{"formula": "Nb3VC3Si", "sg": "P3m1", "case": "-2% uniaxial strain along [1-100]", "xc": "PBE", "DOS near EF (about ±0.4 eV) [states/eV per atom]": 0.505, "strain energy [meV atom⁻¹]": 4.524, "σ (uniaxial, tension positive) [GPa]": -5.968}
{"formula": "TaWMo", "sg": "Fmm2", "case": "+3% uniaxial strain along [100], other dimensions held", "xc": "PET-OMat-S (machine-learned potential)", "strain energy [meV atom⁻¹]": 17.18, "σ (uniaxial, tension positive) [GPa]": 10.70}
{"formula": "Sr4As2O", "sg": "I4/mmm", "xc": "PBE", "single-crystal elastic constant C33 [GPa]": 87.86, "single-crystal elastic constant C44 [GPa]": 28.34, "Hill-averaged Poisson ratio": 0.220, "longitudinal sound velocity vl (polycrystalline) [km/s]": 4.526, "transverse elastic wave velocity in the polycrystal [km/s]": 2.711, "Debye temperature from elastic wave velocities [K]": 294.0}
{"formula": "AlN5Sc2Y2", "sg": "R3m", "xc": "PBEsol", "a-axis length [angstrom]": 3.232, "c-axis lattice parameter [angstrom]": 39.28, "D_calc [g cm⁻³]": 5.114, "mean distance to the closest neighbouring atom [angstrom]": 2.252, "distance from nitrogen to the closest atom in its first coordination shell [angstrom]": 2.166, "d_max from N to its first coordination shell [angstrom]": 2.363}
{"formula": "cubic CrN", "xc": "r²SCAN+rVV10", "remark": "not the ground state; doubtful", "isotropic shear modulus μ (Hill approximation) [GPa]": 189.2, "isotropic Young's modulus in the Voigt–Reuss–Hill (VRH) scheme [GPa]": 456.0, "single-crystal elastic constant C11 [GPa]": 546.9, "single-crystal elastic constant C12 [GPa]": 113.2, "single-crystal elastic constant C44 [GPa]": 172.7, "Hill-averaged Poisson ratio": 0.205, "expt.": "Young's modulus = 400 GPa (B1-NaCl); CrN (Fm-3m): C11 = 540 GPa (film, X-ray diffraction strain analysis of a polycrystalline coating), Poisson's ratio = 0.22 (film)"}
{"formula": "cubic SrRuO3", "sg": "Pm-3m", "xc": "PW91", "remark": "not the ground state", "net magnetization [μB/atom]": 0.39, "expt.": "SrRuO3 (perovskite): saturation moment per atom = 0.32 μB (approximate, ground state)"}
{"formula": "NiPd", "sg": "P-3m1", "case": "under biaxial strain of -3% in the (0001) plane", "xc": "r2SCAN", "net magnetization [μB/atom]": 0.50}
{"formula": "AlO3Sc", "sg": "R3", "case": "at the lattice parameters of GaAlO3", "xc": "PBE", "remark": "doubtful", "direction-averaged hole mass mh (harmonic mean) [m₀]": 2.720}
{"formula": "Co3Ni3Sn2", "sg": "Pmm2", "xc": "r2SCAN", "net magnetization [μB/atom]": 0.61}
{"formula": "WC-type NbN", "sg": "P-6m2", "case": "at 6 GPa", "xc": "PBEsol", "DOS near EF (about ±0.2 eV) [states/eV per atom]": 0.119, "intraband plasma frequency ωp (isotropic average) [eV]": 1.747, "⟨ρλ⟩ (orientational average) [10⁻¹⁶ Ω m²]": 53.31, "ρλ perpendicular to the c-axis [10⁻¹⁶ Ω m²]": 47.87, "(ρλ)_c [10⁻¹⁶ Ω m²]": 68.99, "expt.": "NbN (Fm-3m): plasma energy = 8.89 eV (film, Drude-Lorentz fit to a published dielectric function)"}
{"formula": "ordered Sn0.5Ge0.5", "sg": "P63mc", "case": "+2.4% [0001] uniaxial strain, lateral dimensions fixed", "xc": "PBE", "DOS near EF (about ±0.2 eV) [states/eV per atom]": 0.048}
{"formula": "MoSe3TaTe", "sg": "P3m1", "xc": "rev-vdW-DF2", "D_calc [g cm⁻³]": 7.893, "mean distance to the closest neighbouring atom [angstrom]": 2.609, "a-axis length [angstrom]": 3.431, "c-axis lattice parameter [angstrom]": 13.24, "mean distance between the tantalum site and the 6 closest atoms [angstrom]": 2.683}
{"formula": "B12C2Ga", "sg": "R-3m", "case": "under uniaxial strain of +2.4% in the [0001] direction", "xc": "PBE+D3(BJ)", "remark": "doubtful: the average over energy may be far from the value at the Fermi level itself, and can even change the other way", "DOS near EF (about ±0.4 eV) [states/eV per atom]": 0.128}
{"formula": "ordered Ge0.25Si0.75", "sg": "P-4m2", "xc": "r2SCAN", "remark": "without LO-TO splitting", "highest Γ-point phonon frequency [cm-1]": 494, "expt.": "Ge0.25Si0.75 (diamond-type random alloy, Fd-3m): highest zone-centre phonon = 502 cm⁻¹ (film, 300 K, Raman scattering)"}
{"formula": "PtSi2Ti", "sg": "Pmn21", "case": "under biaxial strain of +1.5% in the (001) plane", "xc": "SevenNet-l3i5 (machine-learned potential)", "volume per atom [Å³ per atom]": 15.0}
{"formula": "MoS4Sn", "sg": "P-6m2", "xc": "rev-vdW-DF2", "volume per atom [Å³ per atom]": 20.0}